Computed values

formula & method & volume [A^3/atom] & measured \\
\hline
rock-salt ZnS & PET-OMAD-S (machine-learned potential) & 15.8 & ZnS (16-layer polytype, P63mc): volume 19.78 Å³/atom (diffraction) \\